First-principles data

We ran DFT-PBEsol on NbRu4Zn2Ge [P4/mmm] and found that its calculated VBM–CBM gap is 0.00 eV.
We ran RPA@r²SCAN on HfZr2RuN4 [I4/mmm] and found that its E_f is -1.26 eV atom⁻¹.
When α-Ti [P63/mmc] is calculated with DFT-PBEsol, the ρλ perpendicular to the c-axis is 12.32 10⁻¹⁶ Ω m² and the ρλ along the c-axis is 9.651 10⁻¹⁶ Ω m².
When La2PtGa [Amm2] is calculated with DFT-PBEsol, the atomic volume is 25.3 Å³/atom.
We ran DFT-PBEsol on MgNi3Ag2 [P-3m1] and found that its average DOS within approximately ±0.2 eV of the Fermi level is 0.550 states/eV per atom, its VRH shear modulus G is 40.24 GPa, its Hill Young's modulus E_H is 110.2 GPa, its elastic stiffness coefficient c11 is 244.8 GPa, its elastic stiffness coefficient c12 is 106.4 GPa and its elastic stiffness coefficient c13 is 71.49 GPa.
We ran optB88-vdW on Hf2TiS5Se [Cm] (+1.5% uniaxial strain along [100]) and found that its calculated VBM–CBM gap is 0.46 eV.
We ran rev-vdW-DF2 on SnS [P3m1] (+1.5% biaxial strain in the (0001) plane, other dimensions held) (remark: doubtful: it relaxed to a cell whose proportions differ from the given one's by over 8%) and found that its calculated smallest direct gap is 1.143 eV. Measurements on unstrained SnS (α, orthorhombic) find a smallest direct gap of 1.3 eV.
When VSn [I4/mmm] is calculated with DFT-PBEsol, the electron-phonon resistivity at 300 K is 42.5 μΩ cm.
When CoCuAl [I4mm] is calculated with PET-OMat-S (machine-learned potential), the E_f is -0.21 eV atom⁻¹.
We ran HSE12s+SOC on L10 VPt (-2% biaxial strain in the (001) plane) and found that its lowest zone-center optical phonon frequency (negative if imaginary) is 183.5 cm-1.
We ran rMS-RPBEl on TaW2Ru [F-43m] and found that its atomic volume is 15.7 Å³/atom.
When Zr3S2Se4 [P-3m1] (+2% biaxial strain in the (0001) plane, other dimensions held) is calculated with rVV10+SOC, the calculated smallest direct gap is 0.564 eV.
We ran PET-OMAD-S (machine-learned potential) on V4Mo [R-3m] (at 12 GPa) and found that its atomic volume is 12.6 Å³/atom.
When silver aluminum diselenide [P-4m2] is calculated with M06-SX, the calculated VBM–CBM gap is 2.03 eV. Measurements on AgAlSe2 (I-42d) find a band gap of 2.55 eV.
When Y2Sc2Si2N [I4/mmm] is calculated with hybrid DFT (HSE06), the E_f is -1.23 eV atom⁻¹.
When CsInBr3 [Imm2] is calculated with DFT-PBEsol, the incompressibility is 6 GPa.
We ran DFT-PBEsol on RuNi3 [I4/mmm] and found that its atomic volume is 11.1 Å³/atom.
When Sc2GeTe4 [R-3m] is calculated with DFT (LDA), the average DOS within approximately ±0.2 eV of the Fermi level is 0.993 states/eV per atom.
When perovskite magnesium metagermanate [Pnma] is calculated with r²SCAN+rVV10, the atomic volume is 9.1 Å³/atom. In experiments on MgGeO3 (C2/c), the volume is 10.88 Å³/atom (293 K, diffraction).
When ordered Mg0.5Zn0.5Te [R3m] is calculated with PBEsol on HSE06 bands + spin-orbit coupling (remark: doubtful), the one-third of the trace of the electron mobility tensor at 300 K is 673.8 cm²/(V s), the electron mobility (⊥ c, 300 K) is 732.0 cm²/(V s), the electron mobility parallel to c at 300 K is 557.2 cm²/(V s), the μ_n (∥ strain plane, avg., 300 K) is 732.0 cm²/(V s), the electron mobility μ_e normal to the strain plane at 300 K is 557.2 cm²/(V s) and the μ_p at 300 K (isotropic average) is 65.62 cm²/(V s).
We ran DFT-PBEsol on NaRa2O6Cl [Fm-3m] and found that its lowest zone-center optical phonon frequency (negative if imaginary) is 97.01 cm-1 and its birefringence (n_e − n_o) is 0.000.
When CdGa2Se3Te [P1] is calculated with BEEF-vdW, the atomic volume is 29.2 Å³/atom.
When Fe3Si [Fm-3m] is calculated with AM05, the calculated VBM–CBM gap is 0.00 eV. In the lab, it shows a band gap of 0 eV (metallic, no gap).
When PbMgSe2 [R3m] is calculated with rVV10, the lowest zone-center optical phonon frequency (negative if imaginary) is 33.76 cm-1.
When GdIr2Ga2 [I4/mmm] (-1% uniaxial strain along [001]) is calculated with DFT-PBEsol, the calculated VBM–CBM gap is 0.00 eV.
When dilead trioxide [P21/c] (+2% uniaxial strain along [100]) is calculated with r²SCAN+rVV10, the E_strained − E_unstrained is 2.214 meV atom⁻¹ and the stress along the uniaxial loading direction (positive for tension) is 2.299 GPa.
We ran PET-OMAD-S (machine-learned potential) on In6GaNAs6 [R3m] and found that its atomic volume is 25.8 Å³/atom.
We ran PET-OMat-S (machine-learned potential) on Li2TaNbO6 [Amm2] and found that its VRH shear modulus G is 22.76 GPa, its Hill Young's modulus E_H is 61.63 GPa, its Poisson's ratio (Voigt–Reuss–Hill average) is 0.354, its v_L (polycrystal) is 4.769 km/s, its S-wave velocity of the polycrystalline material is 2.268 km/s and its θ_D from elastic constants is 312.2 K.
We ran SevenNet-l3i5+D3(BJ) (machine-learned potential) on SrMg2Bi2 [I4/mmm] (+2% biaxial strain in the (001) plane, other dimensions held) (remark: without LO-TO splitting) and found that its highest-frequency Γ mode without LO–TO splitting is 210 cm-1.
We ran DFT-PBEsol on ordered Sn0.5Si0.5Pb [R3m] and found that its atomic volume is 33.8 Å³/atom.
We ran DFT-PBEsol on Ti4CuInN2 [P-6m2] and found that its incompressibility is 159 GPa.
We ran PET-OMAD-S (machine-learned potential) on chalcopyrite BeSiAs2 and found that its VRH shear modulus G is 51.67 GPa, its Hill Young's modulus E_H is 126.5 GPa, its elastic stiffness coefficient c11 is 123.2 GPa, its elastic stiffness coefficient c12 is 51.54 GPa, its elastic stiffness coefficient c13 is 52.92 GPa and its elastic stiffness coefficient c33 is 125.4 GPa.